Relaxed structures from a DFT study of Ag on Ba's site in BaTiO3 (R3m)

They can include metastable forms and reference structures, such as a clean host or a free molecule. Learned potentials proposed many of the starting structures, and made any amorphous part.

A periodic cell (1 Ag, 25 Ba, 78 O and 26 Ti atoms, charge -1), relaxed in r2SCAN:
130
Lattice="-2.8399 11.4772 -4.6628 -8.5196 -1.6396 -9.3255 -5.6797 6.5584 9.3255" pbc="T T T"
O -9.919 4.107 -11.563
O -9.946 9.02 -11.567
Ti -11.359 9.835 -10.657
Ba -8.519 8.197 -9.332
O -8.52 3.236 -9.233
O -9.962 5.744 -9.233
O -11.357 8.166 -9.247
O -12.811 10.675 -9.244
O -9.908 10.676 -9.244
O -7.118 10.674 -9.235
O -14.205 13.095 -9.234
Ti -8.519 1.569 -8.276
Ti -11.356 6.56 -8.258
Ti -8.517 11.475 -8.252
Ba -8.52 4.901 -7.003
Ba -11.356 9.84 -7.013
Ba -5.664 9.847 -6.994
O -8.519 -0.006 -6.905
O -9.974 2.463 -6.9
O -7.066 2.466 -6.899
O -11.359 4.891 -6.904
O -5.68 4.894 -6.9
O -12.8 7.395 -6.906
O -9.91 7.394 -6.903
O -7.12 7.392 -6.902
O -8.517 9.814 -6.906
O -12.757 12.313 -6.905
O -9.966 12.313 -6.901
Ti -11.359 3.269 -5.918
Ti -5.682 3.27 -5.917
Ti -8.507 8.201 -5.913
Ti -11.367 13.121 -5.911
Ba -8.52 1.634 -4.666
Ba -11.356 6.554 -4.667
Ba -5.674 6.561 -4.666
Ba -14.202 11.482 -4.664
Ba -8.517 11.477 -4.668
O -5.675 1.618 -4.571
O -9.913 4.111 -4.572
O -7.123 4.111 -4.567
O -4.233 4.112 -4.567
O -8.516 6.534 -4.571
O -12.755 9.031 -4.574
O -9.961 9.031 -4.571
O -7.064 9.038 -4.573
O -4.28 9.02 -4.588
O -11.362 11.45 -4.571
O -5.691 11.459 -4.589
O -15.6 13.94 -4.587
O -12.817 13.956 -4.573
O -9.923 13.952 -4.569
Ti -8.522 4.918 -3.581
Ti -2.834 4.916 -3.58
Ti -11.361 9.829 -3.582
Ti -5.626 9.868 -3.614
Ti -14.255 14.787 -3.612
Ba -2.837 8.211 -2.354
Ba -5.665 13.105 -2.352
Ba -11.375 3.288 -2.33
Ba -5.668 3.27 -2.328
O -12.761 5.751 -2.256
Ba -14.199 8.181 -2.326
Ba -8.516 8.198 -2.335
Ba -11.376 13.121 -2.339
O -4.227 0.831 -2.239
O -2.832 3.246 -2.239
O -8.522 3.256 -2.241
O -4.279 5.747 -2.235
O -9.969 5.751 -2.241
O -7.075 5.751 -2.239
O -11.364 8.168 -2.244
O -5.67 8.166 -2.239
O -12.802 10.666 -2.241
O -9.919 10.67 -2.239
O -7.125 10.682 -2.239
O -4.254 10.661 -2.242
O -14.209 13.081 -2.235
O -8.527 13.095 -2.237
O -12.758 15.602 -2.24
Ti -5.675 6.56 -1.256
Ti -14.202 11.468 -1.252
Ti -8.518 11.473 -1.257
Ti -2.799 1.612 -1.249
Ti -11.4 6.535 -1.249
Ba -8.526 4.919 -0.005
Ba -2.833 4.909 -0.003
Ba -11.366 9.833 -0.004
Ba -5.677 9.839 -0.008
Ba -8.522 14.758 0
O -4.288 2.473 0.1
O -1.409 2.473 0.076
O -11.349 4.902 0.073
O -5.681 4.893 0.095
O -12.788 7.394 0.074
O -9.913 7.397 0.097
O -7.121 7.395 0.093
O -4.234 7.388 0.091
O -8.519 9.817 0.093
O -12.755 12.309 0.096
O -9.966 12.311 0.096
O -7.082 12.314 0.092
O -11.363 14.732 0.09
Ti -5.678 3.276 1.079
Ti -8.525 8.197 1.076
Ti -11.356 13.117 1.083
Ti -5.681 13.116 1.073
Ba -11.373 6.548 2.31
Ba -5.678 6.556 2.333
Ba -8.519 11.49 2.337
O -7.127 4.114 2.423
O -4.243 4.109 2.425
O -8.52 6.54 2.422
O -9.957 9.032 2.425
O -7.072 9.036 2.423
O -5.678 11.454 2.422
O -9.915 13.96 2.422
O -7.126 13.96 2.425
O -8.519 16.382 2.41
Ti -8.526 4.919 3.405
Ti -5.678 9.835 3.412
Ti -8.518 14.801 3.417
Ba -8.517 8.198 4.663
O -7.074 5.755 4.753
O -4.285 5.753 4.755
O -5.677 8.175 4.75
O -7.116 10.67 4.754
O -8.519 13.088 4.762
Ti -5.678 6.555 5.759
O -7.114 7.386 7.071
Ag -5.684 6.551 9.153

A periodic cell (1 Ag, 25 Ba, 78 O and 26 Ti atoms, charge +1), relaxed in r2SCAN:
130
Lattice="-2.8399 11.4772 -4.6628 -8.5196 -1.6396 -9.3255 -5.6797 6.5584 9.3255" pbc="T T T"
O -9.955 4.095 -11.537
O -9.952 9.001 -11.54
Ti -11.38 9.831 -10.655
Ba -8.562 8.171 -9.315
O -8.536 3.233 -9.203
O -9.988 5.73 -9.191
O -11.372 8.147 -9.194
O -12.833 10.679 -9.203
O -9.937 10.672 -9.216
O -7.154 10.656 -9.223
Ti -8.549 1.535 -8.264
Ti -11.389 6.551 -8.226
Ti -8.594 11.469 -8.23
Ba -5.863 9.738 -7.065
Ba -8.55 4.873 -6.972
Ba -11.388 9.831 -6.981
O -8.543 -0.002 -6.878
O -10.005 2.462 -6.857
O -7.075 2.464 -6.868
O -11.401 4.875 -6.861
O -5.684 4.895 -6.879
O -9.946 7.371 -6.867
O -7.151 7.36 -6.877
O -8.558 9.787 -6.872
O -12.787 12.301 -6.873
O -9.979 12.297 -6.877
Ti -11.383 3.252 -5.897
Ti -5.721 3.256 -5.89
Ti -8.589 8.159 -5.877
Ti -11.427 13.101 -5.873
Ag -3.806 10.935 -5.317
Ba -8.551 1.638 -4.64
Ba -11.386 6.542 -4.632
Ba -5.73 6.524 -4.626
Ba -14.2 11.464 -4.613
Ba -8.582 11.458 -4.632
O -5.698 1.611 -4.535
O -9.948 4.107 -4.54
O -7.147 4.113 -4.543
O -4.251 4.123 -4.52
O -8.542 6.534 -4.542
O -12.781 9.017 -4.543
O -9.974 9.013 -4.546
O -7.054 9.045 -4.536
O -4.205 9.116 -4.494
O -11.374 11.437 -4.544
O -5.586 11.499 -4.504
O -15.584 13.882 -4.544
O -12.813 13.938 -4.549
O -9.912 13.951 -4.531
Ti -14.305 14.782 -3.596
Ti -8.586 4.907 -3.545
Ti -2.864 4.875 -3.526
Ti -11.403 9.79 -3.542
Ti -5.816 9.762 -3.357
Ba -11.4 3.277 -2.285
Ba -5.746 3.268 -2.308
O -12.749 5.762 -2.278
Ba -14.221 8.17 -2.277
Ba -8.596 8.158 -2.275
O -5.69 8.203 -2.253
Ba -2.848 8.207 -2.29
O -7.106 10.655 -2.256
Ba -11.424 13.108 -2.317
Ba -5.684 13.107 -2.295
O -4.215 0.819 -2.186
O -8.54 3.242 -2.212
O -2.865 3.249 -2.227
O -9.975 5.737 -2.221
O -7.083 5.763 -2.2
O -4.312 5.759 -2.199
O -11.378 8.176 -2.225
O -12.82 10.65 -2.217
O -9.914 10.672 -2.206
O -4.276 10.654 -2.155
O -14.225 13.053 -2.186
O -8.533 13.081 -2.215
O -12.759 15.592 -2.21
Ti -11.469 6.497 -1.215
Ti -5.705 6.491 -1.173
Ti -14.233 11.44 -1.221
Ti -8.606 11.5 -1.173
Ti -2.972 1.719 -1.135
Ba -8.571 4.909 0.019
Ba -11.396 9.802 0.022
Ba -8.556 14.744 0.041
O -4.276 2.437 0.097
O -1.454 2.52 0.112
O -11.355 4.887 0.084
O -5.694 4.893 0.106
Ba -2.85 4.93 0.052
O -12.801 7.392 0.081
O -9.913 7.394 0.139
O -7.126 7.391 0.118
O -4.27 7.387 0.118
O -8.524 9.81 0.11
Ba -5.698 9.834 0.062
O -12.763 12.284 0.128
O -9.958 12.286 0.105
O -7.103 12.299 0.115
O -11.381 14.69 0.112
O -5.721 14.728 0.128
Ti -8.547 8.192 1.108
Ti -11.415 13.078 1.12
Ti -5.692 13.102 1.085
Ti -5.76 3.291 1.169
Ba -11.404 6.538 2.321
O -7.115 4.091 2.433
O -4.273 4.091 2.442
Ba -5.706 6.557 2.365
Ba -8.546 11.444 2.361
O -8.523 6.516 2.46
O -9.97 9.023 2.465
O -7.098 9.03 2.468
O -4.316 9.026 2.462
O -5.713 11.451 2.461
O -9.933 13.98 2.476
O -7.169 13.959 2.45
O -8.495 16.455 2.566
Ti -8.578 4.917 3.437
Ti -5.705 9.836 3.435
Ti -8.514 14.624 3.518
Ba -8.563 8.178 4.694
O -7.109 5.735 4.832
O -4.335 5.726 4.797
O -5.735 8.168 4.796
O -7.163 10.682 4.797
O -8.565 13.126 4.773
Ti -5.689 6.563 5.752
O -7.045 7.389 7.223

A periodic cell (1 Ag, 11 Ba, 36 O and 12 Ti atoms, atomic moments summing to 0.9 μB), relaxed in r2SCAN with forces of up to 0.28 eV/Å left:
60
Lattice="-5.6797 6.5584 -4.6628 2.8399 8.198 4.6628 5.6797 6.5584 -4.6628" pbc="T T T"
Ba -0.053 9.862 -6.972
O -2.859 9.834 -6.877
O 2.825 9.789 -6.876
O -1.431 12.318 -6.883
O 1.397 12.309 -6.876
O -0.014 14.772 -6.867
O 1.44 17.264 -6.888
Ti -0.025 13.118 -5.977
Ti 2.735 8.238 -5.819
O -2.852 6.568 -4.575
Ba -0.041 6.563 -4.627
O 1.401 9.032 -4.564
O 4.267 9.015 -4.553
O -0.019 11.454 -4.55
Ba 2.818 11.492 -4.628
O 1.42 13.979 -4.556
O 2.812 16.45 -4.586
O 2.81 6.543 -4.548
O -1.404 9.05 -4.528
O 4.2 13.982 -4.545
Ti 5.664 9.762 -3.587
Ti -0.062 9.87 -3.536
Ti 2.782 14.676 -3.496
Ba -0.036 3.301 -2.305
Ba -2.875 8.187 -2.308
Ba 2.823 8.197 -2.317
Ba -0.044 13.133 -2.306
Ba 5.628 13.095 -2.309
O -1.412 15.621 -2.261
O -1.427 5.775 -2.216
O 1.369 5.777 -2.213
O -0.02 8.192 -2.2
O -1.468 10.718 -2.233
O 1.411 10.693 -2.218
O 4.179 10.693 -2.206
O 2.802 13.151 -2.246
O 1.38 15.614 -2.231
O 4.274 15.605 -2.219
Ti -0.042 6.555 -1.223
Ti 2.797 11.442 -1.19
Ti -0.083 16.38 -1.227
Ti -2.889 11.387 -1.126
Ba 2.801 4.916 0.009
Ba -0.048 9.846 0.037
Ba 5.641 9.849 0.032
O 1.395 2.494 0.095
O -0.035 4.887 0.115
O 1.412 7.407 0.137
O 4.193 7.405 0.104
O 2.783 9.86 0.103
O -1.444 12.346 0.102
O 1.344 12.339 0.102
O 4.249 12.332 0.115
O 7.047 12.332 0.092
Ti 2.817 8.192 1.086
Ti 5.657 13.131 1.106
Ti -0.092 13.178 1.071
O 2.814 6.652 2.494
O 1.431 9.012 2.503
Ag 2.513 8.047 4.197

A periodic cell (1 Ag, 11 Ba, 36 O and 12 Ti atoms, atomic moments summing to 0.9 μB), relaxed in r2SCAN with forces of up to 0.21 eV/Å left:
60
Lattice="-5.6797 6.5584 -4.6628 2.8399 8.198 4.6628 5.6797 6.5584 -4.6628" pbc="T T T"
Ba 0.004 9.837 -6.972
O 2.813 9.907 -6.992
O -1.437 12.315 -6.899
O 1.38 12.341 -6.912
O -0.023 14.779 -6.898
O 1.44 17.24 -6.909
Ti -0.026 13.113 -5.995
Ba -2.844 11.469 -4.655
Ba 2.827 11.473 -4.652
O -2.884 6.623 -4.619
Ba -0.006 6.562 -4.646
O 2.801 6.58 -4.615
O -1.423 9.044 -4.57
O 1.376 9.051 -4.564
O 4.235 9.061 -4.606
O -0.011 11.457 -4.569
O 1.442 13.979 -4.568
O 4.216 13.958 -4.567
O 2.84 16.426 -4.586
Ti 0 9.839 -3.576
Ti 5.659 9.755 -3.608
Ti 2.839 14.709 -3.546
Ti -2.777 4.861 -3.439
Ba 0.012 3.253 -2.308
O 2.824 3.325 -2.273
O -1.443 5.755 -2.278
Ba -2.854 8.183 -2.33
Ba 2.841 8.186 -2.34
Ba 0.01 13.105 -2.337
O 2.826 13.122 -2.253
Ba 5.684 13.083 -2.307
O -1.43 15.605 -2.252
O 1.367 5.776 -2.24
O -0.019 8.176 -2.22
O -1.461 10.708 -2.227
O 1.43 10.684 -2.232
O 4.206 10.683 -2.236
O 1.376 15.62 -2.246
O 4.282 15.603 -2.247
Ti 0.029 6.557 -1.214
Ti -2.868 11.374 -1.184
Ti 2.846 11.462 -1.232
Ti -0.01 16.322 -1.173
Ti 5.727 16.235 -1.141
Ag -2.424 14.367 -0.366
Ba -0.008 9.827 0.023
Ba 5.662 9.824 0.024
O 1.384 2.505 0.069
O -0.024 4.899 0.081
O 1.412 7.382 0.096
O 4.2 7.403 0.102
O 2.815 9.83 0.088
O 1.359 12.344 0.072
O 4.262 12.331 0.086
O 7.042 12.297 0.079
O -1.481 12.402 0.069
Ti 2.84 8.21 1.092
Ti 5.717 13.029 1.129
O 1.383 9.043 2.406
O 2.811 6.612 2.476

A periodic cell (1 Ag, 11 Ba, 36 O and 12 Ti atoms, atomic moments summing to 0.9 μB), relaxed in r2SCAN with forces of up to 0.21 eV/Å left:
60
Lattice="-5.6797 6.5584 -4.6628 2.8399 8.198 4.6628 5.6797 6.5584 -4.6628" pbc="T T T"
O -2.844 9.776 -6.897
O 2.846 9.766 -6.898
O -1.417 12.271 -6.91
O 1.414 12.261 -6.905
O 0.01 14.717 -6.907
O 1.429 17.203 -6.928
Ti -0.003 13.085 -6.003
Ti 2.715 8.238 -5.836
Ba 2.833 11.466 -4.654
O -2.852 6.514 -4.578
O 2.823 6.495 -4.576
O 4.32 8.921 -4.595
O -4.269 9.021 -4.575
O -1.394 9.004 -4.572
O 1.432 8.991 -4.598
O -0.001 11.412 -4.575
O -1.45 13.931 -4.586
O 1.44 13.923 -4.588
O 4.231 13.932 -4.575
O 2.829 16.345 -4.574
O 1.392 18.812 -4.612
Ti 2.815 14.731 -3.597
Ti 5.736 9.823 -3.542
Ti -0.077 9.863 -3.531
Ba -2.849 8.177 -2.336
Ba 2.847 8.171 -2.339
O -1.432 10.648 -2.275
O 1.434 10.648 -2.25
O 4.215 10.633 -2.255
Ba -0.018 13.118 -2.333
Ba 5.662 13.103 -2.32
Ba 2.809 18.036 -2.345
O -1.403 5.742 -2.241
O 1.393 5.741 -2.242
O 0.005 8.156 -2.239
O -2.844 13.078 -2.232
O 2.831 13.069 -2.243
O -1.433 15.559 -2.223
O 1.377 15.567 -2.242
O 4.293 15.568 -2.246
Ti -0.016 6.54 -1.261
Ti -2.866 11.544 -1.19
Ti 2.821 11.461 -1.243
Ti -0.025 16.374 -1.24
Ba 2.83 4.91 -0.015
Ba -0.023 9.829 -0.003
Ba 5.666 9.823 0.006
Ba 2.813 14.725 0.004
O -0.018 4.852 0.096
O 1.427 7.38 0.116
O 2.817 9.794 0.103
O -1.415 12.251 0.062
O 1.369 12.298 0.079
O 4.284 12.287 0.086
Ti -0.076 13.135 1.049
Ti 2.852 8.167 1.063
Ti 5.704 13.12 1.061
Ba 2.83 11.493 2.315
O 1.446 8.964 2.483
Ag 2.646 8.599 4.261

The host's own cell (1 Ba, 3 O and 1 Ti atoms), relaxed in HSE06 with the lattice held:
5
Lattice="-2.8399 1.6396 2.3314 -2.8399 -1.6396 -2.3314 0 -3.2792 2.3314" pbc="T T T"
O -4.225 -2.439 0.118
O -1.454 -2.439 0.118
O -2.84 -0.04 0.118
Ti -2.84 -1.64 1.049
Ba -2.84 -1.64 4.648

A periodic cell (1 Ag, 11 Ba, 36 O and 12 Ti atoms, charge +1), relaxed in HSE06 with forces of up to 0.23 eV/Å left:
60
Lattice="-5.6797 6.5584 -4.6628 2.8399 8.198 4.6628 5.6797 6.5584 -4.6628" pbc="T T T"
Ba -0.018 9.886 -6.991
O 2.867 9.795 -6.891
O -2.791 9.883 -6.943
O 1.454 12.319 -6.889
O 0.037 14.786 -6.892
O 1.517 17.281 -6.853
O -1.372 12.328 -6.817
Ti 0.021 13.132 -6.045
Ti 2.742 8.282 -5.856
Ba -0.006 6.547 -4.653
Ba 2.845 11.497 -4.665
O -2.767 6.574 -4.638
O 1.455 9.004 -4.58
O -4.205 9.055 -4.622
O 4.297 9.105 -4.555
Ba -2.843 11.488 -4.633
O 4.282 13.942 -4.617
O 1.487 13.995 -4.561
O 2.867 16.422 -4.582
O 3.005 6.591 -4.526
O -1.334 9.051 -4.544
O 0.053 11.422 -4.538
O -1.436 13.989 -4.544
O 1.537 18.966 -4.538
Ti 5.68 9.734 -3.65
Ti -0.023 9.862 -3.595
Ti 2.719 14.755 -3.504
Ti 2.714 4.851 -3.365
Ba 5.489 12.983 -2.477
Ba -2.851 8.175 -2.35
Ba -0.036 3.272 -2.308
O 1.473 5.748 -2.275
Ba 2.872 8.191 -2.336
Ba -0.023 13.113 -2.334
O 2.83 13.116 -2.261
O -1.297 15.65 -2.284
O 1.48 15.59 -2.288
O -1.345 5.782 -2.227
O 0.04 8.158 -2.218
O -1.418 10.683 -2.237
O 1.46 10.678 -2.205
O 4.201 10.689 -2.197
O 4.365 15.591 -2.209
O -2.754 13.202 -2.117
Ti 2.791 11.446 -1.251
Ti -0.098 6.616 -1.214
Ti -2.804 11.337 -1.178
Ti -0.117 16.299 -1.162
Ag 7.516 14.173 -0.741
Ba 0.009 9.814 0.024
Ba 5.661 9.855 0.002
O 0.044 4.856 0.097
O 2.83 9.843 0.117
O -1.305 12.269 0.107
O 1.412 12.348 0.107
O 4.354 12.362 0.115
O 1.491 7.406 0.154
Ti 2.872 8.208 1.038
Ti -0.056 13.129 1.023
O 1.527 9.043 2.554

A periodic cell (1 Ag, 11 Ba, 36 O and 12 Ti atoms, net moment 1 μB), relaxed in HSE06 with forces of up to 0.12 eV/Å left:
60
Lattice="-5.6797 6.5584 -4.6628 2.8399 8.198 4.6628 5.6797 6.5584 -4.6628" pbc="T T T"
Ba -0.005 9.85 -6.998
O -2.834 9.794 -6.873
O 2.85 9.764 -6.878
O -1.396 12.315 -6.873
O 1.415 12.313 -6.869
O 0.007 14.757 -6.869
O 1.488 17.257 -6.865
Ti 0.002 13.115 -6.025
Ba -2.84 11.456 -4.681
Ba 2.854 11.462 -4.68
O -2.813 6.542 -4.567
O 4.287 9.043 -4.553
O -4.268 9.054 -4.564
O 2.85 16.416 -4.571
O 2.815 6.528 -4.545
O -1.369 9.045 -4.529
O 1.4 9.034 -4.55
O 0.009 11.437 -4.55
O 1.473 13.983 -4.548
O 4.216 13.975 -4.539
Ti 0.011 9.839 -3.614
Ti 5.686 9.752 -3.645
Ti 2.833 14.691 -3.568
Ba -2.845 8.167 -2.365
Ba 2.856 8.191 -2.362
Ba -0.012 13.117 -2.348
Ba 5.685 13.095 -2.345
O -1.38 5.77 -2.211
O 1.393 5.768 -2.209
O 0.008 8.169 -2.199
O -1.459 10.712 -2.206
O 1.454 10.693 -2.214
O 4.205 10.696 -2.2
O 2.835 13.115 -2.242
O -2.832 13.168 -2.167
O -1.386 15.598 -2.236
O 1.389 15.609 -2.225
O 4.317 15.597 -2.215
Ti 0.006 6.547 -1.277
Ti 2.836 11.472 -1.272
Ti -0.028 16.383 -1.275
Ti 5.684 16.391 -1.253
Ti -2.84 11.337 -1.16
Ba 0.008 9.839 0.002
Ba 5.669 9.842 -0.003
Ba 2.838 14.754 -0.012
O 0.004 4.871 0.12
O 1.46 7.403 0.136
O 4.212 7.41 0.116
O 2.826 9.831 0.104
O 1.362 12.337 0.112
O 4.302 12.33 0.118
O 7.08 12.336 0.094
O -1.411 12.354 0.102
Ti 2.843 8.228 1.032
Ti -0.043 13.172 1.023
Ti 5.706 13.151 1.038
Ba 2.835 11.482 2.321
O 1.441 9.004 2.491
Ag 2.742 7.927 4.164

A periodic cell (1 Ag, 11 Ba, 36 O and 12 Ti atoms, charge -1), relaxed in HSE06 with forces of up to 0.14 eV/Å left:
60
Lattice="-5.6797 6.5584 -4.6628 2.8399 8.198 4.6628 5.6797 6.5584 -4.6628" pbc="T T T"
O -2.831 9.784 -6.871
O 2.842 9.786 -6.868
O -1.404 12.301 -6.871
O 1.409 12.305 -6.87
O 0.002 14.748 -6.875
O 1.473 17.243 -6.871
Ti 0.002 13.11 -6.015
Ba 2.841 11.473 -4.678
O -2.814 6.529 -4.556
O 2.821 6.523 -4.554
O -4.272 9.059 -4.565
O 4.281 9.057 -4.562
O -0.002 11.439 -4.553
O 1.462 13.961 -4.552
O 1.386 18.85 -4.564
O -1.381 9.04 -4.535
O 1.384 9.042 -4.531
O 4.228 13.958 -4.538
O 2.845 16.355 -4.536
Ti -0.002 9.835 -3.608
Ti 5.683 9.774 -3.635
Ti 2.835 14.751 -3.608
Ba -2.849 8.2 -2.357
Ba 2.849 8.185 -2.358
Ba 2.848 18.032 -2.351
Ba -0.008 13.119 -2.347
Ba 5.689 13.102 -2.341
O -1.382 5.77 -2.205
O 1.385 5.77 -2.21
O -0.001 8.167 -2.203
O -1.454 10.693 -2.214
O 1.456 10.682 -2.21
O 4.211 10.676 -2.212
O -2.837 13.084 -2.245
O 2.84 13.078 -2.216
O -1.381 15.595 -2.242
O 1.382 15.588 -2.215
O 4.305 15.586 -2.208
Ti 0 6.547 -1.276
Ti -2.841 11.511 -1.275
Ti 2.839 11.473 -1.269
Ti -0.031 16.371 -1.278
Ti 5.709 16.373 -1.277
Ba 2.832 4.91 -0.022
Ba -0.004 9.849 -0.016
Ba 5.679 9.847 -0.016
Ba 2.843 14.748 -0.015
O -0.001 4.874 0.117
O 1.457 7.405 0.124
O 4.219 7.409 0.106
O 2.836 9.808 0.115
O -1.379 12.294 0.103
O 1.378 12.327 0.122
O 4.307 12.322 0.119
Ti -0.049 13.14 1.027
Ti 5.728 13.136 1.027
Ti 2.843 8.191 1.058
Ba 2.846 11.479 2.307
O 1.384 9.04 2.424
Ag 2.834 8.184 4.432

A periodic cell (1 Ag, 11 Ba, 36 O and 12 Ti atoms, net moment 1 μB), relaxed in HSE06:
60
Lattice="-5.6797 6.5584 -4.6628 2.8399 8.198 4.6628 5.6797 6.5584 -4.6628" pbc="T T T"
Ba 0.004 9.848 -6.998
O -2.843 9.775 -6.871
O 2.84 9.783 -6.882
O -1.411 12.315 -6.868
O 1.402 12.316 -6.873
O -0.001 14.758 -6.868
O 1.48 17.265 -6.86
Ti -0.004 13.117 -6.024
Ba -2.843 11.455 -4.681
Ba 2.849 11.456 -4.683
O -2.81 6.532 -4.553
O 2.818 6.54 -4.559
O 4.283 9.048 -4.565
O -4.273 9.053 -4.551
O 2.843 16.422 -4.572
O 1.419 18.919 -4.567
O -1.388 9.035 -4.542
O 1.38 9.044 -4.54
O -0.003 11.437 -4.549
O 1.474 13.981 -4.55
O 4.219 13.975 -4.538
Ti 0.003 9.835 -3.614
Ti 5.678 9.756 -3.645
Ti 2.841 14.676 -3.558
Ba -2.849 8.167 -2.358
Ba 2.853 8.194 -2.369
Ba -0.008 13.114 -2.351
Ba 5.691 13.094 -2.34
O -1.38 5.767 -2.208
O 1.393 5.77 -2.216
O 0.002 8.169 -2.2
O -1.464 10.707 -2.212
O 1.455 10.698 -2.213
O 4.204 10.697 -2.208
O 2.836 13.124 -2.247
O -2.835 13.173 -2.174
O -1.426 15.577 -2.186
O 1.369 15.602 -2.222
O 4.3 15.602 -2.218
Ti 0.008 6.544 -1.28
Ti 2.84 11.465 -1.269
Ti -0.011 16.389 -1.254
Ti 5.705 16.383 -1.277
Ti -2.839 11.328 -1.156
Ba 0.007 9.838 -0.001
Ba 5.675 9.845 0.001
Ba 2.844 14.757 -0.012
O 0.006 4.875 0.118
O 1.468 7.402 0.13
O 4.216 7.42 0.123
O 2.84 9.841 0.098
O -1.395 12.343 0.094
O 1.377 12.336 0.112
O 4.318 12.337 0.112
Ti 2.844 8.231 1.032
Ti -0.031 13.152 1.033
Ti 5.72 13.172 1.028
Ba 2.845 11.482 2.321
O 1.4 9.028 2.44
Ag 2.88 7.922 4.164

The host's own cell (1 Ba, 3 O and 1 Ti atoms), relaxed in DD-RSH-CAM with the lattice held:
5
Lattice="-2.8399 1.6396 2.3314 -2.8399 -1.6396 -2.3314 0 -3.2792 2.3314" pbc="T T T"
O -4.22 -2.437 0.12
O -1.459 -2.437 0.12
O -2.84 -0.046 0.12
Ti -2.84 -1.64 1.046
Ba -2.84 -1.64 4.645

A periodic cell (1 Ag, 11 Ba, 36 O and 12 Ti atoms, charge +1), relaxed in DD-RSH-CAM with forces of up to 0.18 eV/Å left:
60
Lattice="-5.6797 6.5584 -4.6628 2.8399 8.198 4.6628 5.6797 6.5584 -4.6628" pbc="T T T"
Ba -0.021 9.876 -6.991
O 2.868 9.79 -6.888
O -2.793 9.881 -6.941
O 1.448 12.318 -6.896
O 0.036 14.784 -6.897
O -1.354 12.333 -6.809
O 1.53 17.28 -6.848
Ti 0.034 13.138 -6.053
Ti 2.748 8.284 -5.859
Ba 2.84 11.493 -4.674
O -2.779 6.571 -4.64
O -4.214 9.041 -4.623
O 1.458 9.003 -4.576
O 4.305 9.1 -4.554
Ba -2.841 11.483 -4.636
O 4.286 13.934 -4.617
O 1.49 14.003 -4.561
O 2.868 16.421 -4.583
O 3.017 6.59 -4.525
O -1.326 9.053 -4.534
O 0.055 11.412 -4.537
O 1.546 18.973 -4.537
Ti 5.686 9.717 -3.657
Ti -0.016 9.859 -3.595
Ti 2.714 14.763 -3.507
Ti 2.719 4.855 -3.365
Ba 5.478 12.979 -2.472
Ba -0.044 3.282 -2.318
O 1.477 5.747 -2.269
Ba -2.842 8.175 -2.349
Ba 2.872 8.187 -2.334
Ba -0.025 13.119 -2.342
O 2.82 13.111 -2.258
O 1.473 15.591 -2.296
O -1.292 15.66 -2.285
O -1.338 5.785 -2.224
O 0.045 8.149 -2.213
O -1.417 10.688 -2.237
O 1.451 10.678 -2.203
O 4.179 10.692 -2.182
O 4.367 15.595 -2.201
O -2.757 13.203 -2.119
Ti 2.776 11.446 -1.254
Ti -0.093 6.618 -1.222
Ti -2.796 11.345 -1.183
Ti -0.116 16.302 -1.164
Ag 7.52 14.172 -0.754
Ba 0 9.812 0.029
Ba 5.653 9.866 -0.007
Ba 2.835 14.748 0.003
O 0.041 4.835 0.112
O 4.239 7.434 0.121
O 2.815 9.843 0.125
O -1.301 12.277 0.111
O 1.398 12.352 0.106
O 4.354 12.368 0.131
O 1.495 7.404 0.158
Ti 2.871 8.212 1.034
Ti -0.056 13.138 1.015
O 1.53 9.041 2.555

A periodic cell (1 Ag, 11 Ba, 36 O and 12 Ti atoms, net moment 1 μB), relaxed in DD-RSH-CAM:
60
Lattice="-5.6797 6.5584 -4.6628 2.8399 8.198 4.6628 5.6797 6.5584 -4.6628" pbc="T T T"
Ba 0 9.84 -6.982
O -2.837 9.78 -6.867
O 2.846 9.761 -6.872
O -1.396 12.315 -6.872
O 1.409 12.315 -6.875
O 0.006 14.752 -6.871
O 1.495 17.26 -6.85
Ti 0.002 13.112 -6.029
Ba -2.839 11.449 -4.69
Ba 2.855 11.456 -4.692
O -2.817 6.534 -4.568
O 2.819 6.524 -4.554
O 4.289 9.049 -4.564
O -4.266 9.056 -4.565
O 2.849 16.411 -4.566
O 1.407 18.89 -4.569
O -1.367 9.045 -4.523
O 1.392 9.039 -4.54
O 0.006 11.431 -4.549
O 1.481 13.985 -4.545
O 4.211 13.977 -4.531
Ti 5.685 9.751 -3.656
Ti 0.014 9.839 -3.614
Ti 2.835 14.673 -3.557
Ba -2.841 8.163 -2.368
Ba 2.857 8.19 -2.371
Ba -0.013 13.115 -2.356
Ba 5.69 13.092 -2.348
O -1.373 5.78 -2.209
O 1.392 5.776 -2.213
O 0.009 8.166 -2.191
O -1.471 10.716 -2.191
O 1.457 10.701 -2.212
O 4.194 10.702 -2.202
O 2.834 13.116 -2.248
O -2.835 13.16 -2.184
O -1.4 15.598 -2.237
O 1.373 15.601 -2.222
O 4.313 15.593 -2.214
Ti 0.013 6.551 -1.279
Ti 2.834 11.471 -1.278
Ti -0.039 16.373 -1.278
Ti 5.702 16.375 -1.276
Ti -2.842 11.304 -1.123
Ba 0.012 9.84 0.006
Ba 5.665 9.84 -0.003
Ba 2.839 14.76 -0.015
O 0.009 4.861 0.12
O 1.466 7.408 0.135
O 4.199 7.422 0.125
O 2.827 9.842 0.093
O -1.405 12.332 0.098
O 1.359 12.344 0.11
O 4.316 12.338 0.112
Ti 2.834 8.257 1.03
Ti -0.05 13.163 1.012
Ti 5.717 13.154 1.025
Ba 2.835 11.499 2.313
O 1.418 9.017 2.445
Ag 2.78 7.98 4.253
